[r²SCAN+rVV10] monoclinic VSnS₄ (vanadium tin sulfide) (P2/m, #10) (remark: not the ground state): net magnetic moment μ = 0.00 μB per atom
[WC] orthorhombic Ni₃B (nickel boride) (Pnma, #62), pressurized to 3 GPa: average DOS within approximately ±0.4 eV of the Fermi level = 0.883 states/eV per atom
[WC] cubic ordered Mg₀.₅Cd₀.₅Ag (Fm3̄m, #225): calculated bandgap = 0.00 eV
[r²SCAN] monoclinic intermetallic AgCu₂Sn (Pm, #6): length of lattice vector a = 4.866 Å, unit cell dimension b = 4.402 Å, lattice parameter c = 5.897 Å, calculated density = 9.298 g/cm^3, mean distance to the closest neighbouring atom = 2.676 Å, interaxial angle β in the conventional cell = 90.49 °
[MACE-MPA-0 (machine-learned potential)] tetragonal LuNi₂B₂C (I4/mmm, #139), -0.75% [110] uniaxial strain: strain-induced change in total energy = 0.558 meV/atom, σ (uniaxial, tension positive) = -2.281 GPa
[HSE06@PBE] monoclinic GaY₃N₄ (gallium yttrium nitride) (Pm, #6): calculated bandgap = 2.16 eV
[SevenNet-l3i5 (machine-learned potential)] tetragonal ThNi₂Ge₂ (thorium nickel germanide) (I4/mmm, #139), +1.5% isotropic strain within the (001) plane: wavenumber of the lowest-lying optical phonon at the Brillouin zone centre (negative if imaginary) = -65.64 cm⁻¹
[PBE] ZrCSi (Fdd2), at 1.5 GPa: average DOS within approximately ±0.2 eV of the Fermi level = 0.293 states/eV per atom
[AM05] AlN (aluminum nitride), -2.4% (0001) biaxial strain, out-of-plane dimension fixed: wavenumber of the lowest-lying optical phonon at the Brillouin zone centre (negative if imaginary) = 227.5 cm⁻¹
[r²SCAN] orthorhombic Ga₃AlP₃Sb (Pmm2, #25) (remark: doubtful): average electron effective mass = 0.19 mₑ
[r²SCAN] monoclinic Ca₃ZnCu₂O₆ (calcium zinc copper oxide) (P2/m, #10): volume = 11.8 Å3/atom
[PBEsol] hexagonal Os (P6₃/mmc, #194), -1% [112̄0] uniaxial strain: volume = 13.8 Å3/atom [measured: unstrained Os (P63/mmc): volume = 13.99 Å³/atom (diffraction)]
[WC] cubic RbPbI₃: average electron effective mass = 0.16 mₑ
[PBE] rhombohedral Ge₂BiSb₃Te₈ (R3m, #160), +0.5% isotropic strain within the (0001) plane: calculated bandgap = 0.00 eV
[r²SCAN] CsCl-type HgMn: average DOS within approximately ±0.4 eV of the Fermi level = 0.440 states/eV per atom, largest local magnetic moment (spin contribution) = 4.051 μB [measured: ordered moment = 3.9 μB (for Mn, neutron diffraction)]
[PBE] orthorhombic Ta₂O₅ (tantalum oxide) (Pmmn, #59), +1% isotropic strain within the (001) plane: volume = 14.4 Å3/atom [measured: unstrained Ta2O5 (Pmmm): volume = 12.73 Å³/atom (diffraction)]